{"compound": "In₂SeS", "system": "neutral S_{Se} center in a sheet, 36-atom cell, from the pure elements", "method": "LDA", "energy of formation [eV]": -0.3}
{"compound": "SnSiO₄", "space_group": "P-42₁m, No. 113", "system": "(100) facet, 6.8 Å film", "method": "LDA", "ionisation energy [eV]": 7.9}
{"compound": "HfTiO4", "system": "(100) film, about 12 Å thick (on the ordered crystal's own axes)", "method": "HSEsol", "calculated VBM–CBM gap [eV]": 5.2}
{"compound": "TiSi2O6", "space_group": "C222", "method": "GGA-PBE", "calculated max. energy gap near EF [eV]": 4.092, "calculated energy gap between occupied and unoccupied states [eV]": 4.092}
{"compound": "tetragonal SrC₂", "system": "neutral V_{C} center, 48-atom cell, C-rich", "method": "GGA-PBE", "remark": "doubtful", "energy of formation [eV]": 3.3}
{"compound": "HfTiN2", "space_group": "P2/m", "system": "neutral Ti vacancy (site 1 of 2), 24-atom cell", "method": "r2SCAN+rVV10", "density of states within about 0.4 eV of the Fermi energy [states/eV per atom]": 0.320}
{"compound": "Al₂SeS", "space_group": "R3m, No. 160", "system": "2D slab, 3 layers", "method": "PBE+D3", "remark": "doubtful", "E_vac − E_CBM [eV]": 4.1}
{"compound": "Cu3Al2", "space_group": "C2/m", "system": "(001) surface, 5.2 Å film", "method": "GGA-PBEsol", "surface energy γ [J/m^2]": 1.6}
{"compound": "C14 Be2Mo", "space_group": "P63/mmc", "system": "neutral Mo-on-Be antisite (site 2 of 2), 36-atom cell", "method": "r²SCAN", "density of states within about 0.4 eV of the Fermi energy [states/eV per atom]": 0.324}
{"compound": "W₂B", "space_group": "I4/mcm, No. 140", "system": "neutral V_{W} center, under -2% of biaxial strain in the (001) plane, 24-atom cell", "method": "GGA-PBE", "average outward breathing displacement of the defect's nearest neighbours [Å]": -0.044, "max. displacement of host atoms [Å]": 0.103}
{"compound": "GaAlO₃", "space_group": "R-3, No. 148", "system": "(0001) facet, 13.4 Å film", "method": "GGA-PBE", "ionisation energy [eV]": 6.5}
{"compound": "wurtzite AlN", "system": "(10-10) facet, 5.4 Å film", "method": "LDA", "E_vac − E_CBM [eV]": 3.4, "observed": "AlN (P63mc): electron affinity 1.9 eV"}
{"compound": "rutile MoO₂", "space_group": "P4₂/mnm, No. 136", "system": "(001) facet, 6.7 Å film", "method": "PET-OMAD-S (machine-learned potential)", "surface energy γ [J/m^2]": 1.6}
{"compound": "InGaAlAs₃", "space_group": "P3m1, No. 156", "system": "(11-20) facet, 4.2 Å film", "method": "GGA-PBE", "ionisation energy [eV]": 5.3}
{"compound": "MgZn₄O₅", "space_group": "R3m, No. 160", "system": "neutral V_{O} center (site 3 of 5), 30-atom cell, from the pure elements", "method": "GGA-PBE", "energy of formation [eV]": 3.7}
{"compound": "SnSiGe₂", "space_group": "P3m1, No. 156", "system": "(11-20) facet, 4.1 Å film, hydrogen-capped", "method": "GGA-PBE", "E_vac − E_CBM [eV]": 2.9}
{"compound": "NbWS₂Te₂", "space_group": "Pm, No. 6", "method": "r2SCAN+D3(BJ)-ATM", "remark": "doubtful: it includes the strain energy of another functional's geometry", "energy relative to the composition-weighted average of WSTe and NbSTe in their R3m forms [meV per atom]": 2.507}
{"compound": "Ga₂Al₃P₂As₃", "space_group": "Imm2, No. 44", "system": "(100) facet, 5.9 Å film", "method": "PBE+D3", "ionisation energy [eV]": 5.1}
{"compound": "Pb₃SeTe₂", "space_group": "I4/mmm, No. 139", "method": "AM05", "remark": "doubtful: it includes the strain energy of another functional's geometry", "formation enthalpy [eV/atom]": -0.5}
{"compound": "VW2Ge2Si4", "space_group": "Fmmm", "method": "PET-MAD-S 1.6 (machine-learned potential)", "Voigt–Reuss–Hill shear modulus [GPa]": 155.7, "Young's modulus E in the Hill approximation [GPa]": 364.2, "νH": 0.169, "longitudinal wave speed cL in a polycrystal [km/s]": 6.542, "speed of sound (shear waves, polycrystal) [km/s]": 4.128, "Debye temperature ΘD from the average sound velocity [K]": 565.9}
{"compound": "PbCdSeTe", "space_group": "R3m, No. 160", "system": "(11-20) facet, 6.5 Å film", "method": "HSE06@PBE", "ionisation energy [eV]": 5.4}
{"compound": "Pb₃SnI₈", "space_group": "P2/m, No. 10", "method": "PBE+D3(BJ)", "average volume per atom [Å^3/atom]": 42}
{"compound": "PtNiTe2", "space_group": "P-3m1", "method": "MACE-MPA-0 (machine-learned potential)", "average volume per atom [Å^3/atom]": 21}
{"compound": "Ga₂AlN₃", "space_group": "P3m1, No. 156", "system": "neutral V_{Al} center (site 2 of 2), 48-atom cell, from the pure elements", "method": "SevenNet-0+D3(BJ) (machine-learned potential)", "energy of formation [eV]": 9.5}
{"compound": "InGaN₂", "space_group": "P3m1, No. 156", "system": "neutral V_{In} center, under -1% of biaxial strain in the (0001) plane (on the ordered crystal's own axes), 36-atom cell", "method": "GGA-PBE", "total spin moment per cell [Bohr magnetons]": 3.001, "maximum spin magnetic moment on a single atom [Bohr magnetons]": 0.491}
{"compound": "Mg₃ZnO₄", "space_group": "R-3m, No. 166", "system": "(11-20) facet, 6.0 Å film", "method": "HSEsol", "ionisation energy [eV]": 5.7}
{"compound": "Sb₂SeTe₂", "space_group": "R3m, No. 160", "method": "PBE+D3", "calculated minimum direct band gap [eV]": 0.184, "observed": "Sb2SeTe2 (alloy, R-3m): band gap 0.38 eV (4.2 K, infrared transmission)"}
{"compound": "TiO₂(B)", "space_group": "C2/m, No. 12", "system": "(100) facet, 11.8 Å film", "method": "GGA-PBE", "ionisation energy [eV]": 7.5, "observed": "TiO2 (anatase, I41/amd): ionisation energy 7.3 eV (valence band maximum relative to vacuum)"}
{"compound": "CsRbO₂", "space_group": "Imm2, No. 44", "method": "HSE06@PBE", "calculated max. energy gap near EF [eV]": 3.422, "calculated energy gap between occupied and unoccupied states [eV]": 3.422}
{"compound": "Ba₃SrCl₈", "space_group": "Pm-3m, No. 221", "method": "GGA-PBEsol", "reciprocal of the direction-averaged inverse hole effective mass [m_e]": 1.110, "Voigt–Reuss–Hill shear modulus [GPa]": 13.42, "Young's modulus E in the Hill approximation [GPa]": 35.65, "highest Γ-point phonon frequency of the simulation cell [cm^-1]": 196.7, "energy relative to the composition-weighted average of SrCl₂ and BaCl₂ in their Fm-3m forms [meV per atom]": 4.812, "νH": 0.329}
{"compound": "γ′-Co₃Al", "system": "(111) facet, 8.1 Å film", "method": "MACE-MPA-0 (machine-learned potential)", "surface energy γ [J/m^2]": 1.9}
{"compound": "VFeCoSi", "space_group": "F-43m, No. 216", "method": "GGA-PBE", "formation enthalpy [eV/atom]": -0.5}